Simulation summary

With HSE06+D3, we obtain for Mo$_{2}$S$_{3}$Te (space group P2/m, No. 10) a lattice constant a of 5.542 Å, a b-axis length of 3.221 Å, a lattice parameter c of 13.06 Å, a density ρ of 5.927 g/cc, an avg. NN distance r$_{NN}$ of 2.430 Å and a lattice parameter β (conventional cell) of 92.22 deg. Calculations on the (100) surface of Mg2CdZn2S5 (space group I-4m2) (3.9 Å film) with AM05 yield an E$_{vac}$ − E$_{CBM}$ of 2.87 eV. Calculations on nickel at the copper position (Ni$_{\mathrm{Cu}}$) in Ti$_{2}$CuH$_{2}$ (space group I4/mmm, No. 139) (site fraction 1/5) with DFT (r2SCAN) yield a density of electronic states g(E) within roughly 0.4 eV on either side of the Fermi level of 0.718 states/eV per atom. With DFT (PBEsol), we obtain for Al$_{3}$GaS$_{2}$Se$_{4}$ (space group P1, No. 1) (remark: doubtful: it relaxed to a cell whose proportions differ from the given one's by over 8%) a directionally averaged hole effective mass (harmonic mean) of 1.118 m0, a G$_{Hill}$ of 20.43 GPa, a modulus of elasticity (Hill average) of 50.42 GPa, a highest Γ-point phonon frequency of the simulation cell of 476.4 1/cm, an E$_{mix}$ (ref. Ga$_{2}$SSe$_{2}$ and Al$_{2}$SSe$_{2}$, both Imm2) of 1.675 meV per atom and a Poisson's ratio from the Hill-averaged bulk and shear moduli of 0.234. Calculations on the (11-20) surface of TaNbCN (space group P3m1) (8.9 Å film) with rev-vdW-DF2 yield a WF of 4.50 eV. With hybrid DFT (HSE06), we obtain for a neutral Au vacancy (site 2 of 5) in BaCaAu10 (space group Pmmm) (24-atom cell) a density of electronic states g(E) within roughly 0.4 eV on either side of the Fermi level of 0.299 states/eV per atom. With hybrid DFT (HSE06), we obtain for the (11-20) surface of CoPdNi$_{4}$ (space group P3m1, No. 156) (5.1 Å thick layer) a calculated electronic band gap of 0.00 eV. Calculations on a neutral vacancy on the platinum sublattice (V$_{\mathrm{Pt}}$) in Fe$_{2}$PtPdNi$_{4}$ (space group P4/mmm, No. 123) (32-atom supercell) with DFT (PBEsol) yield a density of electronic states g(E) within roughly 0.4 eV on either side of the Fermi level of 0.897 states/eV per atom, a near-E$_{F}$ spin polarization of -56.53 %, a total spin magnetic moment of the cell of 37.11 μ_B and a maximum site-projected spin moment of 3.064 μ_B. Calculations on manganese at the titanium position (Mn$_{\mathrm{Ti}}$) (14-fold site) in Ti$_{6}$CoGa$_{2}$ (space group P-62m, No. 189) (8.33% Mn substitution) with DFT (PBEsol) yield a density of electronic states g(E) within roughly 0.4 eV on either side of the Fermi level of 1.143 states/eV per atom, a near-E$_{F}$ spin polarization of 2.09 % and a maximum site-projected spin moment of 2.147 μ_B. Calculations on Sc2Se3 (space group R-3c) with DFT (r2SCAN) yield a directionally averaged hole effective mass (harmonic mean) of 0.339 m0. With PET-OMat-S (machine-learned potential), we obtain for Cu$_{3}$AgHf$_{2}$P$_{4}$ (space group Cm, No. 8) a polycrystalline shear wave velocity of 2.533 km/s and a θ$_{D}$^el of 333.6 K. Calculations on FeF$_{2}$ (space group C2/m, No. 12) with HSE03 (remark: not the ground state) yield a maximum site-projected spin moment of 3.612 μ_B. In the lab, FeF2 (rutile, P42/mnm) shows an ordered moment of 3.93 μB (single crystal, for Fe, high-energy nonresonant magnetic x-ray diffraction). With DSH, we obtain for AlSeI (space group C2/m, No. 12) a calculated largest gap near E$_{F}$ of 3.596 eV and a calculated energy of the lowest unoccupied state relative to the highest occupied state of 3.596 eV. Calculations on alpha-Ga4GeO8 (space group C2/m) with DFT (LDA) yield a calculated largest gap near E$_{F}$ of 2.197 eV and a calculated energy of the lowest unoccupied state relative to the highest occupied state of 2.197 eV. Calculations on arsenic at the indium position (As$_{\mathrm{In}}$) in InTe (space group Fm-3m, No. 225) (12.5% As substitution) with hybrid DFT (HSE06) (remark: doubtful: this method may have relaxed the cell to another structure than the given one) yield a density of electronic states g(E) within roughly 0.4 eV on either side of the Fermi level of 0.382 states/eV per atom. With hybrid DFT (HSE06), we obtain for a neutral Al vacancy in Ti2AlSn (space group P4/mmm) (32-atom cell, from the pure elements) (remark: doubtful: it includes the strain energy of another functional's geometry) a formation enthalpy of 1.92 eV. With rev-vdW-DF2, we obtain for Au substituting for Rh (next to 8 Mg and 4 Rh) in Mg2WRh3 (space group P4/mmm) (1 in 12) a density of electronic states g(E) within roughly 0.4 eV on either side of the Fermi level of 0.601 states/eV per atom. Calculations on a slab cut parallel to the (11-20) plane of Cs$_{4}$KH$_{5}$ (thickness ≈ 9 Å, indices referred to the ordered cell, Li substituted for the outermost Cs) with DFT (PBEsol) yield an E$_{vac}$ − E$_{VBM}$ of 3.95 eV. Calculations on a neutral As-on-Sb antisite (site 3 of 3) in Ga6AlAs4Sb3 (space group P1) (28-atom cell) with DFT (r2SCAN) yield a mean radial shift ⟨Δr⟩ of the defect's first neighbours (negative if inward) of -0.132 Å and a max. displacement of host atoms of 0.151 Å. Calculations on Fe$_{6}$GaGe (space group P-6m2, No. 187) with DFT (PBEsol) yield a density of electronic states g(E) within roughly 0.4 eV on either side of the Fermi level of 0.799 states/eV per atom, a near-E$_{F}$ spin polarization of -11.01 % and a maximum site-projected spin moment of 2.154 μ_B. Calculations on Pt3Al (space group Pm-3m) with DFT (PBEsol) yield a volume of 14.5 Å^3/atom. With DFT (r2SCAN), we obtain for gold at the gallium position (Au$_{\mathrm{Ga}}$) in Ti$_{2}$GaN MAX phase (site fraction 1/8) a ΔE$_{sub}$ of 0.40 eV. With DFT (r2SCAN), we obtain for a neutral S vacancy (site 5 of 5) in Sn2Pt2S7Te (space group Cm) (24-atom cell, from the pure elements) a formation enthalpy of 2.19 eV. With PET-MAD-S 1.6 (machine-learned potential), we obtain for a neutral nitrogen interstitial (N$_{\mathrm{i}}$) in RuPdSi$_{4}$ (space group R-3m, No. 166) (relative to the pure elements, supercell of 24 atoms) a formation enthalpy of 0.44 eV. Calculations on a neutral vacancy on the arsenic sublattice (V$_{\mathrm{As}}$) in SrScAs (space group P4/nmm, No. 129) (relative to the pure elements, supercell of 48 atoms) with TM (remark: doubtful: it includes the strain energy of another functional's geometry) yield a formation enthalpy of 3.95 eV. Calculations on a neutral tantalum antisite on the gallium site (Ta$_{\mathrm{Ga}}$) in GaTaO$_{4}$ (space group I4$_{1}$md, No. 109) (48-atom supercell) with RS-DDH yield a calculated largest gap near E$_{F}$ of 2.887 eV and a calculated energy of the lowest unoccupied state relative to the highest occupied state of 1.642 eV. Experiment gives undoped GaTaO4 (P2/c) a band gap of 4.61 eV (powder, diffuse reflectance). With hybrid DFT (HSE06), we obtain for B$_{5}$N$_{4}$P (space group Imm2, No. 44) a calculated largest gap near E$_{F}$ of 1.374 eV and a calculated energy of the lowest unoccupied state relative to the highest occupied state of 1.374 eV. With DFT (r2SCAN), we obtain for Zr$_{3}$RuRh$_{2}$ (space group P4/mmm, No. 123) a density of electronic states g(E) within roughly 0.4 eV on either side of the Fermi level of 0.756 states/eV per atom. With DFT (r2SCAN), we obtain for the (100) surface of EuHBr (space group P4/nmm, No. 129) (4.1 Å thick layer) a calculated electronic band gap of 0.54 eV. Calculations on In2Ga4P5Sb (space group Cm) with r2SCAN+rVV10 yield a calculated largest gap near E$_{F}$ of 0.860 eV and a calculated energy of the lowest unoccupied state relative to the highest occupied state of 0.860 eV. With DFT (PBEsol), we obtain for LaYInGa (space group P4mm, No. 99) a θ$_{D}$^el of 233.6 K. Calculations on titanium at the scandium position (Ti$_{\mathrm{Sc}}$) (site 2 of 2) in YScO$_{3}$ (space group R3, No. 146) (site fraction 1/8) with PET-OMat-S+D3(BJ) (machine-learned potential) yield a ΔE$_{sub}$ of 1.29 eV.